First-principles data

[GFN1-xTB (tight binding)] zinc-blende gallium arsenide in No. 216, +1% uniaxial strain along [111]: average volume per atom = 24.2 Å³ per atom [experiment: unstrained GaAs (F-43m): volume 22.59 Å³/atom (diffraction)]
[GGA-PBE] Cd3ZnSSe3 in No. 6: average volume per atom = 27.0 Å³ per atom
[r²SCAN] 19H-silicon carbide: average volume per atom = 10.3 Å³ per atom [experiment: volume 10.34 Å³/atom (diffraction)]
[PET-MAD-S 1.6+D3(BJ) (machine-learned potential)] strontium titanate in No. 38, at 3 GPa: average volume per atom = 11.6 Å³ per atom [experiment: SrTiO3 (Pm-3m) at ambient pressure: volume 11.91 Å³/atom (diffraction)]
[PBE+D3] Sb2STe2 in No. 160: average volume per atom = 29.7 Å³ per atom
[r²SCAN] NbW2Ge3Si3 in No. 107, +1% biaxial strain in the (100) plane: average volume per atom = 14.8 Å³ per atom
[GGA-PBE] InGaTeSe in No. 10, at 3 GPa: average volume per atom = 24.9 Å³ per atom
[RPBE] Sr2TiNbO6 in No. 123: average volume per atom = 13.1 Å³ per atom